Simulation summary

Crystal & Space group & Case & Method & Average volume per atom [Å3/atom] & experiment \\
\hline
InAs & Pa-3 & - & revPBE & 28 & InAs (F-43m): volume = 27.79 Å³/atom (diffraction) \\
Hf1 Si4 Ta1 & P2/c & - & MACE-MPA-0 (machine-learned potential) & 15 & - \\
Cd3 Ge1 S4 & R3m & - & DFT-PBEsol & 20 & - \\
Co4 Nb1 Ta1 & R$\bar{3}$m & uniaxial [1$\bar{1}$00] strain of -2% & PET-OMat-S (machine-learned potential) & 13 & - \\
As3 Mo1 Ta1 W1 & P3m1 & - & PET-OMAD-S (machine-learned potential) & 16 & - \\
rock-salt RbI & Fm-3m & at 0.5 GPa & DFT-r2SCAN & 49 & RbI (Fm-3m) at ambient pressure: volume = 49.21 Å³/atom (diffraction) \\
Ge1 Si7 & P$\bar{4}$3m & - & SCAN & 20 & - \\
Fe4 Ni3 Pt1 & C2/m & - & EAM (force field) & 11 & - \\
Co3 Ge1 Pt1 Si3 & Pm & +1.2% (001) biaxial strain & DFT-r2SCAN & 13 & - \\
As1 B2 N1 & R3m & - & DFT-PBEsol & 10 & - \\
Ta3Se8 & R-3 & - & DFT-PBEsol & 23 & - \\
GeSi5N8 & R-3m & +0.8% biaxial strain in the (0001) plane & DFT-PBE & 9 & - \\
As1 Ga1 In1 P1 & Cm & - & DFT (LDA) & 24 & - \\
In2BN3 & P63mc & - & DFT-PBEsol & 12 & - \\
L10 FeNi & P4/mmm & - & DFT-PBE & 11 & volume = 11.49 Å³/atom (diffraction) \\
high quartz (silica) & - & uniaxial [1$\bar{1}$00] strain of -1.2% & non-SCC DFTB (tight binding) & 13 & unstrained SiO2 (P6222): volume = 13.23 Å³/atom (diffraction) \\
fluorite TiO2 & Fm-3m & - & BLYP & 10 & TiO2 (P42/mnm): volume = 10.39 Å³/atom (300 K, diffraction) \\
zinc-blende lithium fluoride & F$\bar{4}$3m & - & DFT-r2SCAN & 10 & LiF (Fm-3m): volume = 8.17 Å³/atom (diffraction) \\
hafnium disilicide & Fddd & - & AM05 & 16 & HfSi2 (Cmcm): volume = 16.23 Å³/atom (diffraction) \\
Ag3 Cs1 O2 & P$\bar{3}$m1 & - & DFT-PBE & 28 & - \\
Zn5SeTe4 & Imm2 & - & PET-OMat-S (machine-learned potential) & 28 & - \\
As3 In4 N1 & Pmm2 & +1% (010) biaxial strain & CHGNet 0.3.0 (machine-learned potential) & 26 & - \\
RbAsF6 & R-3 & -1.6% uniaxial strain along [0001] & DFT-PBE & 18 & - \\
C2 Mo1 Si1 & Pm & Pm chemical order, 50% hetero-pairs & PET-OMAD-S (machine-learned potential) & 11 & - \\